Crystal & Symmetry & Theory & Remark & Result & observed \\
\hline
ferrite (Fe) & - & DFT-LDA & - & elastic constant C12 187.6 GPa; elastic constant C44 147.2 GPa; largest spin moment on one atom 2.057 μB & C12 136 GPa (single crystal, 300 K), C44 116 GPa (α (ferrite), single crystal), ordered moment 2.2 μB (for Fe, neutron scattering) \\
VSe$_{2}$ & P$\bar{3}$m1 & PBE+D3(BJ) & not the ground state & elastic constant C12 12.84 GPa; elastic constant C13 16.85 GPa; elastic constant C33 46.84 GPa; elastic constant C44 24.31 GPa; largest spin moment on one atom 0.485 μB; Poisson's ratio (Hill average) 0.168 & - \\
τ-AlMn & - & DFT-LDA & - & elastic constant C12 56.00 GPa; elastic constant C13 122.5 GPa; elastic constant C33 165.8 GPa; elastic constant C44 140.8 GPa; largest spin moment on one atom 2.420 μB & AlMn (τ, P4/mmm): ordered moment 1.94 μB (for Mn) \\
NiVSi & F$\bar{4}$3m & DFT (r2SCAN) & - & elastic constant C12 155.2 GPa; elastic constant C44 72.43 GPa; largest spin moment on one atom 0.958 μB; Poisson's ratio (Hill average) 0.349; longitudinal speed of sound in a polycrystal 6.985 km/s; transverse speed of sound in a polycrystal 3.364 km/s & - \\